LaCrO3 (Pnma) | SevenNet-l3i5 (machine-learned potential) (remark: not the ground state) | volume per atom 12.3 Å^3/atom; vs lab value: volume = 11.76 Å³/atom (293 K, diffraction)
Pt | r²SCAN | density of states N(E) averaged over approximately E_F ± 0.2 eV 1.753 states/eV per atom | mean Fermi speed 4.270 10⁵ m/s | Voigt–Reuss–Hill shear modulus 55.19 GPa | polycrystalline Young's modulus (Hill) 155.1 GPa | stiffness matrix element C11 332.9 GPa | stiffness matrix element C12 242.6 GPa; vs lab value: shear modulus = 61 GPa (polycrystal, 291 K, pure, cast), Young's modulus = 168 GPa (isotropic), C11 = 346.7 GPa (fcc, 298 K), C12 = 251 GPa (fcc)
S2 W1 (Pmn21, No. 31) | PBE+D3(BJ) | density of states N(E) averaged over approximately E_F ± 0.4 eV 0.296 states/eV per atom
InGa2AlO6 (R3) | GGA-PBE | unit cell dimension a 5.143 angstrom | c 13.65 angstrom | density 6.009 g/cm3 | mean nearest-neighbour distance 1.953 angstrom | smallest first-neighbour distance of oxygen 1.913 angstrom | longest O–X distance (X = first-shell neighbor) 2.292 angstrom
Ca1 O2 Zn1 (P3m1, No. 156) | HSE06@PBE | calculated E_g^dir 3.294 eV
Li4NCl (R-3m), -3% biaxial strain in the (0001) plane, other dimensions held | GGA-PBE | average electron effective mass 0.49 m_e
Cu2 Te2 Tl1 (I4/mmm, No. 139), at a pressure of 2 GPa | GGA-PBE | volume per atom 24.0 Å^3/atom
HfSnGe2O8 (I-4m2) | GGA-PBE | calculated band gap 2.10 eV
As1 Ga1, -2.4% equibiaxial strain in (001) | Tersoff (force field) (remark: without LO-TO splitting) | top zone-centre optical mode 367 cm-1; vs lab value: unstrained As1 Ga1 (F-43m): highest zone-centre phonon = 267.5 cm⁻¹ (zone-centre TO phonon)
Ir1 Pd3 (P-6m2, No. 187) | SevenNet-l3i5 (machine-learned potential) | lowest optical phonon frequency at Γ (imaginary shown as negative) 33.07 cm-1
As1 Ga1 In1 N1 (R3m, No. 160) | PET-OMat-S (machine-learned potential) | formation energy per atom 0.26 eV per atom
ordered Mo0.25W0.75 (Fm-3m, No. 225), +2% equibiaxial strain in (001), other strain components zero | optB88-vdW | calculated band gap 0.00 eV
Al1 Co1 N2 Ti4 (P-6m2, No. 187), at a pressure of 3 GPa | GGA-PBEsol | volume per atom 11.9 Å^3/atom
Hg4 S3 Te5 Zn4 (P3m1, No. 156) | PET-MAD-S 1.6+D3(BJ) (machine-learned potential) (remark: without LO-TO splitting) | top zone-centre optical mode 320 cm-1
O7 Sc1 Si2 Y1 (C2/m, No. 12), ordered, space group C2, 67% unlike pairs | GGA-PBEsol | average electron effective mass 1.94 m_e
PdNiGe2 (Pmn21), -1.6% biaxial strain in the (010) plane | GGA-PBE | volume per atom 15.1 Å^3/atom
ordered In2S1.5Se1.5 (R32, No. 155), -3.6% equibiaxial strain in (10-10) | GGA-PBE | lowest optical phonon frequency at Γ (imaginary shown as negative) 45.96 cm-1
Ba2FeTaO6 (P4/mmm) | revPBE (remark: not the ground state) | magnetic moment 0.43 μ_B/atom
Ba2 O6 Ti1 Zr1 (P4mm, No. 99) | rigid-ion Morse (force field) | relative total energy (P4/mmm phase taken as zero) 10.08 meV/atom
ZnI2O6 (P21), -0.75% biaxial strain in the (001) plane | GGA-PBEsol | E_strained − E_unstrained 0.469 meV/atom | mean in-plane stress σ_∥ (positive = tensile) -0.509 GPa
Te1 Zn1 | WC | calculated E_g^dir 0.947 eV; vs lab value: band gap = 2.25 eV (cubic, 300 K)
C11b TaNi2, +0.75% equibiaxial strain in (100) | GGA-PBE | c 7.950 angstrom | density 12.39 g/cm3 | mean nearest-neighbour distance 2.602 angstrom | smallest first-neighbour distance of tantalum 2.602 angstrom | longest Ta–X distance (X = first-shell neighbor) 2.655 angstrom | out-of-plane strain normal to (100) -1.002 %; vs lab value: unstrained TaNi2 (Cr2Al type, I4/mmm): a = 3.16, c = 7.95 Å (X-ray powder diffraction)
Mg4 S2 Se1 Te1 (P3m1, No. 156) | SevenNet-0+D3(BJ) (machine-learned potential) | volume per atom 25.6 Å^3/atom
Co1 Rh1 (P-6m2, No. 187) | MACE-MPA-0 (machine-learned potential) | stiffness matrix element C44 97.74 GPa
Fe1 Ni5 (P-3m1, No. 164), at a pressure of 8 GPa | GGA-PBE | unit cell dimension a 2.464 angstrom | c 12.10 angstrom | density 9.114 g/cm3 | mean nearest-neighbour distance 2.459 angstrom | smallest first-neighbour distance of iron 2.464 angstrom | longest Fe–X distance (X = first-shell neighbor) 2.476 angstrom
B1 P1 (F-43m, No. 216), at the lattice parameters of BAs | LDA (remark: without LO-TO splitting) | top zone-centre optical mode 692 cm-1; vs lab value: unstrained B1 P1 (zinc blende, F-43m): highest zone-centre phonon = 794 cm⁻¹ (300 K, Raman scattering)
ordered Ge0.25Si0.75 (Cm, No. 8), uniaxially strained by +1% along [001] | RPBE | average electron effective mass 0.26 m_e
ZrGe2 (Cmcm), +1.2% uniaxial strain along [100] | GGA-PBEsol | density of states N(E) averaged over approximately E_F ± 0.2 eV 0.258 states/eV per atom | E_strained − E_unstrained 1.196 meV/atom | uniaxial stress (tension positive) 1.930 GPa
O9 Pb3 Ti1 Zr2 (Amm2, No. 38) | PBE+U | calculated band gap 2.66 eV
Co3 Ge1 Hf3 Si2 (P-6, No. 174), +4.5% shear, axes [11-20] and [0001] | GGA-PBEsol | density of states N(E) averaged over approximately E_F ± 0.2 eV 0.676 states/eV per atom | largest atomic spin magnetic moment 0.001 μ_B | E_strained − E_unstrained 11.92 meV/atom | shear stress 5.958 GPa | spin polarization P close to the Fermi level 0.27 %
Ag1 Al2 Co1 (P4/mmm, No. 123), uniaxially strained by +1% along [001] | GGA-PBEsol (remark: without LO-TO splitting) | top zone-centre optical mode 351 cm-1
AlN (P-6m2) | vdW-DF-C09 (remark: without LO-TO splitting) | top zone-centre optical mode 842 cm-1; vs lab value: AlN (F-43m): highest zone-centre phonon = 646 cm⁻¹ (film, infrared spectroscopic ellipsometry)